Calculated properties

AlSc<sub>4</sub>N<sub>5</sub> (No. 166), neutral interstitial oxygen, 40-atom cell, from the pure elements by PBE => E<sub>form</sub> 0.83 eV
TaSnS4 (P2/m), sheet, 2 layers by PBE+D3(BJ) => cleavage energy E<sub>cl</sub> 0.42 J m-2
M'-YTaO<sub>4</sub> (No. 13) by PBE => calculated energy band gap 4.04 eV; vs lab value: band gap = 5.1 eV (powder, absorption edge and luminescence excitation)
In<sub>6</sub>TeSe<sub>3</sub>S<sub>2</sub>, 2D sheet by PBE => mixing energy relative to isostructural In<sub>3</sub>Se<sub>2</sub>S and In<sub>3</sub>Te<sub>2</sub>S sheets -1.855 meV per atom
cuprite Cu<sub>2</sub>O (111) surface, 9.8 Å film by r2SCAN => surface energy γ 0.97 J m-2
LiCuClBr (11-20) surface (No. 156), 7.8 Å film by HSE06 => calculated energy band gap 4.12 eV
ThSc<sub>3</sub> (No. 221) by r2SCAN => atomic volume 26.6 Å³ per atom
HfZrN2 (P4/mmm), (110) surface, 4.5 Å film by rVV10 (remark: doubtful: it includes the strain energy of another functional's geometry) => surface energy γ 1.63 J m-2